Formula  Symmetry  experiment  Functional  Remark  Result
La4SnSi  P21/m  -  DFT-r2SCAN  -  E_form -0.63 eV/atom
Hf2Ni21B6  Fm-3m  -  DFT-r2SCAN  -  plasma frequency ωp 3.16 eV; Fermi velocity vF (rms) 2.37 ×10⁵ m/s; ρ0 × λ 12.9 ×10⁻¹⁶ Ω m²
tetragonal In4Zn3MgLa2  P-4m2, No. 115  -  DFT-r2SCAN  -  DOS at the Fermi level 0.30 per eV per atom
rhombohedral Al8YBa3  R3m, No. 160  -  DFT-r2SCAN  -  imaginary dielectric function ε2 (interband only) at 0.5 eV 85; imaginary dielectric function ε2 (interband only) at 0.75 eV 57; imaginary dielectric function ε2 (interband only) at 1 eV 32; imaginary dielectric function ε2 (interband only) at 1.25 eV 29; imaginary dielectric function ε2 (interband only) at 1.5 eV 32; imaginary dielectric function ε2 (interband only) at 2 eV 20
orthorhombic PtHfMg  Pnma, No. 62  -  DFT-r2SCAN  -  optical dielectric constant (real part, 633 nm) 0.14; imaginary permittivity ε″ at 633 nm 12
tetragonal Zr4Sc5  I4/mmm, No. 139  -  DFT-r2SCAN  -  elastic stiffness C11 107 GPa; elastic stiffness C12 32.2 GPa; elastic stiffness C13 52.4 GPa; elastic stiffness C33 86.8 GPa; elastic stiffness C44 44.2 GPa; elastic stiffness C66 15.8 GPa
monoclinic V3MgRb2F12  C2/m, No. 12  -  DFT-HSE06  -  calculated energy gap 0.00 eV
monoclinic C5H11ClN4O  P2_1, No. 4  -  r²SCAN+rVV10  -  electron DOS effective mass 7.7 m_e; conduction band effective density of states Nc at 300 K 5.4e+20 cm^-3; energy separation to the next conduction band 0.00 eV; hole effective mass 13 m_e; hole density-of-states effective mass 8.2 m_e; NV (300 K) 5.9e+20 cm^-3
BaNiPdAs2  I-4m2  -  DFT-r2SCAN  -  Vzz(Ba) -3.63 ×10²¹ V/m²; EFG asymmetry parameter η at the Ba site 0.00; magnitude of CQ(Ba) 20.7 MHz; Ba NQR frequency ν_NQR (highest line) 10.4 MHz; Vzz(Ni) 0.38 ×10²¹ V/m²; EFG asymmetry parameter η at the Ni site 0.00
Ba5(AsO4)3Cl  P63/m  volume = 17.79 Å³/atom (298 K, diffraction)  DFT-r2SCAN  -  mean atomic volume 17.9 Å3/atom
tetragonal MnAgF4  I4_1md, No. 109  -  r²SCAN+U  -  magnetization M 0.67 Bohr magnetons per atom
BaSrGa3  Cmcm  -  DFT-r2SCAN  -  unscreened intraband plasma energy 2.20 eV; lowest bare plasma energy over all polarisations 0.83 eV; lowest plasmon excitation energy 10.52 eV; −Re(ε)/Im(ε) at a wavelength of 633 nm 0.09; fraction of incident sunlight absorbed by an opaque specimen 52 %; fraction of daylight transmitted by a 10-nm-thick film 38 %
hexagonal SnAuLi  P6_3/mmc, No. 194  -  DFT-r2SCAN  -  DOS at the Fermi level 0.25 per eV per atom
orthorhombic ZnNiSc  Cmcm, No. 63  -  DFT-r2SCAN  -  elastic stiffness C11 190 GPa; elastic stiffness C12 88.2 GPa; elastic stiffness C13 90.6 GPa; elastic stiffness C22 161 GPa; elastic stiffness C23 75.7 GPa; elastic stiffness C33 184 GPa
tetragonal ZnLa2O2  I4/mmm, No. 139  -  DFT-r2SCAN  -  Vzz(La) 5.00 ×10²¹ V/m²; EFG asymmetry parameter η at the La site 0.00; magnitude of CQ(La) 24.9 MHz; La NQR frequency ν_NQR (highest line) 5.33 MHz; Vzz(Zn) 11.3 ×10²¹ V/m²; EFG asymmetry parameter η at the Zn site 0.00
monoclinic OsYbSr2O6  P2_1/c, No. 14  -  DFT-HSE06  -  calculated min. direct gap 2.37 eV
monoclinic Pt2Rh3B2  C2/m, No. 12  -  DFT-r2SCAN  -  Vzz(B) 0.54 ×10²¹ V/m²; EFG asymmetry parameter η at the B site 0.53; magnitude of CQ(B) 0.529 MHz; B NQR frequency ν_NQR (highest line) 0.277 MHz
YAgGa6  P4/mmm  -  DFT-r2SCAN  -  reflectance dip wavelength 620 nm; R at the reflectance dip 62 %
tetragonal RuCs2Cl4F2  I4/mmm, No. 139  -  r²SCAN+rVV10  -  Vzz(Cs) -5.71 ×10²¹ V/m²; EFG asymmetry parameter η at the Cs site 0.00; magnitude of CQ(Cs) 0.473 MHz; Cs NQR frequency ν_NQR (highest line) 0.101 MHz; Vzz(Ru) 16.4 ×10²¹ V/m²; EFG asymmetry parameter η at the Ru site 0.00
HfCoGe2  P4/nmm  -  DFT-r2SCAN  -  magnetization M 0.00 Bohr magnetons per atom
hexagonal BaK3I4  P6_3/mmc, No. 194  -  r²SCAN+rVV10  -  E_hull 5 meV atom⁻¹; energy of cohesion 3.01 eV/atom; density ρ 3.69 g/cm^3; ΔHf (incl. SOC) -1.644 eV/atom
rhombohedral CdMgNa2Cl6  R3, No. 146  -  DFT-r2SCAN  -  mean atoms-in-molecules (AIM) basin volume for Na 9.4 Å³; mean atoms-in-molecules (AIM) basin volume for Mg 5.7 Å³; mean atoms-in-molecules (AIM) basin volume for Cd 16.1 Å³; mean atoms-in-molecules (AIM) basin volume for Cl 32.0 Å³
monoclinic FeV2Ge  P2_1/m, No. 11  -  DFT-r2SCAN  -  mean atomic volume 13.0 Å3/atom
monoclinic AgB2F8  C2/m, No. 12  -  r²SCAN+rVV10  elastically unstable  elastic stiffness C11 67.0 GPa; elastic stiffness C12 28.6 GPa; elastic stiffness C13 17.7 GPa; elastic stiffness C22 102 GPa; elastic stiffness C23 26.7 GPa; elastic stiffness C33 28.6 GPa